DFT results

r2SCAN meta-GGA gives bismuth on the aluminum site in D03 Cu3Al (dopant: Bi, 25%) (remark: doubtful) an electronic density of states near the Fermi level (within about 0.4 eV) of 0.300 states/eV per atom.
WC predicts that neutral magnesium on the silver site (8-fold site) in triclinic Mg2Sc3Ag3 (P-1) (supercell of 32 atoms) has an electronic density of states near the Fermi level (within about 0.4 eV) of 0.893 states/eV per atom.
HSE06 hybrid DFT predicts that trigonal LaPtSn (P31m) has an electronic density of states near the Fermi level (within about 0.4 eV) of 0.245 states/eV per atom.
optPBE-vdW gives Nb4Ru8Li3In (Pm-3m) an electronic density of states near the Fermi level (within about 0.4 eV) of 0.833 states/eV per atom and an excess enthalpy over a mechanical mixture of Fm-3m NbRu2Li and Fm-3m NbRu2In of 28.09 meV atom⁻¹.
optB88-vdW predicts that orthorhombic Au3InBiSb (Amm2) has an electronic density of states near the Fermi level (within about 0.4 eV) of 0.363 states/eV per atom.
HISS gives copper on the iron site in tetragonal Be12Fe (I4/mmm) (1 out of 4) an electronic density of states near the Fermi level (within about 0.4 eV) of 0.113 states/eV per atom.
HSE06 hybrid DFT gives antimony on the selenium site in monoclinic Cu2InSeS2 (Cc) (1 out of 6) an electronic density of states near the Fermi level (within about 0.4 eV) of 0.315 states/eV per atom.
DFT (PBEsol) gives neutral barium on the tantalum site in trigonal Ba3ScTa2O9 (P-3m1) (supercell of 30 atoms) an electronic density of states near the Fermi level (within about 0.4 eV) of 0.217 states/eV per atom.
DFT (PBEsol) predicts that monoclinic ordered Ta0.5Nb2.5B4 (C2) has an electronic density of states near the Fermi level (within about 0.4 eV) of 0.292 states/eV per atom and an excess enthalpy over a mechanical mixture of Immm Ta3B4 and Immm Nb3B4 of -4.088 meV atom⁻¹.
HSE06 hybrid DFT predicts that a neutral lanthanum vacancy defect (site 2 of 2) in monoclinic La2YSc (Cm) (supercell of 36 atoms) has an electronic density of states near the Fermi level (within about 0.4 eV) of 1.107 states/eV per atom.
HSE06 hybrid DFT gives a neutral ruthenium vacancy defect (14-fold site) in rhombohedral Ru2CoNi2Al3 (R3m) (supercell of 32 atoms) an electronic density of states near the Fermi level (within about 0.4 eV) of 0.232 states/eV per atom, a spin polarization ratio near the Fermi energy of 10.44 %, a net spin magnetic moment per cell of 12.82 Bohr magnetons and a maximum site-projected spin moment of 2.368 Bohr magnetons.
optB88-vdW predicts that Ba2Mg2PbGe (Imma) has an electronic density of states near the Fermi level (within about 0.4 eV) of 0.195 states/eV per atom and an excess enthalpy over a mechanical mixture of P4/nmm BaMgPb and P4/nmm BaMgGe of 16.23 meV atom⁻¹.
r2SCAN meta-GGA predicts that tetragonal Ba2Pt4GeSb3 (P-4m2) has an electronic density of states near the Fermi level (within about 0.4 eV) of 0.474 states/eV per atom.
DFT (PBEsol) predicts that Si substituting for C in Y6In2C (Fm-3m) (1 in 4) has an electronic density of states near the Fermi level (within about 0.4 eV) of 0.689 states/eV per atom.
r2SCAN meta-GGA predicts that Na substituting for Si in Zr2Si (I4/mcm) (12.5% Na) has an electronic density of states near the Fermi level (within about 0.4 eV) of 0.590 states/eV per atom.
DFT (PBEsol) gives MgTiPtPd (F-43m) an electronic density of states near the Fermi level (within about 0.4 eV) of 0.785 states/eV per atom.
DFT (PBEsol) predicts that orthorhombic lanthanum orthoferrite (Pnma) has an electronic density of states near the Fermi level (within about 0.4 eV) of 0.545 states/eV per atom, a spin polarization ratio near the Fermi energy of -64.20 % and a maximum site-projected spin moment of 2.450 Bohr magnetons. In experiments on it, the ordered moment is 4.6 μB (orthorhombic perovskite, for Fe).
DFT (PBEsol) predicts that a neutral nickel vacancy defect (5-fold site) in tetragonal MgLa2Ni3Sb4 (P-4m2) (supercell of 30 atoms) has an electronic density of states near the Fermi level (within about 0.4 eV) of 0.395 states/eV per atom.
DFT (PBEsol) predicts that Lu substituting for Mn in MnB (Cmcm) (8.33% Lu) has an electronic density of states near the Fermi level (within about 0.4 eV) of 0.603 states/eV per atom, a spin polarization ratio near the Fermi energy of 19.87 %, a net spin magnetic moment per cell of 16.85 Bohr magnetons and a maximum site-projected spin moment of 1.780 Bohr magnetons.
HSEsol predicts that hafnium on the scandium site in hexagonal ScCu3Ga2 (P63/mmc) (1 out of 6) has an electronic density of states near the Fermi level (within about 0.4 eV) of 0.278 states/eV per atom.
r2SCAN+D3(BJ)+SOC predicts that monoclinic Hf3TaNb3C7 (Cm) has an electronic density of states near the Fermi level (within about 0.4 eV) of 0.268 states/eV per atom.
DFT (PBEsol) predicts that Ti substituting for Mo in Hf2MoZn2 (Cmmm) (1 in 7) has an electronic density of states near the Fermi level (within about 0.4 eV) of 0.811 states/eV per atom.
WC predicts that tetragonal SrLa2AlO (P4/mmm) has an electronic density of states near the Fermi level (within about 0.4 eV) of 0.561 states/eV per atom.
HSE06 hybrid DFT gives Ge substituting for Si in BaRh4Si4 (I4/m) (1 in 12) an electronic density of states near the Fermi level (within about 0.4 eV) of 0.277 states/eV per atom.
DFT (PBEsol) gives Fe substituting for Ti in L12 TiPt3 (Pm-3m) (1 in 8) (remark: doubtful) an electronic density of states near the Fermi level (within about 0.4 eV) of 0.624 states/eV per atom.
SG4 predicts that arsenic on the phosphorus site (3-fold site) in hexagonal Yb2Ni12P7 (P-6) (1 out of 14) (remark: doubtful: the average over energy may be far from the value at the Fermi level itself, and can even change the other way) has an electronic density of states near the Fermi level (within about 0.4 eV) of 0.571 states/eV per atom.
rMS-RPBEl gives a neutral indium vacancy defect in hexagonal Sc10In3Sb3 (P-62m) (supercell of 32 atoms) an electronic density of states near the Fermi level (within about 0.4 eV) of 0.850 states/eV per atom.
DFT (PBEsol) predicts that Y substituting for Sr (17-fold site) in Sr3Mg3In8 (Immm) (11.1% Y) has an electronic density of states near the Fermi level (within about 0.4 eV) of 0.383 states/eV per atom.
r2SCAN-L predicts that tetragonal LaCoC (P42/mmc) (remark: doubtful: the k-mesh, or the interpolation on it, may be too coarse) has an electronic density of states near the Fermi level (within about 0.4 eV) of 0.685 states/eV per atom.
r2SCAN-L gives Pt12HfIn7 (P3m1) (far pair) an electronic density of states near the Fermi level (within about 0.4 eV) of 0.262 states/eV per atom.
r2SCAN meta-GGA predicts that Ir substituting for Pt (4-fold site) in Ca2Pt3PdAl4 (P-4m2) (1 in 12) has an electronic density of states near the Fermi level (within about 0.4 eV) of 0.464 states/eV per atom.
BEEF-vdW predicts that a neutral copper vacancy defect (4-fold site) in tetragonal Sr2IrCu3Ga4 (P-4m2) (supercell of 30 atoms) has an electronic density of states near the Fermi level (within about 0.4 eV) of 0.501 states/eV per atom.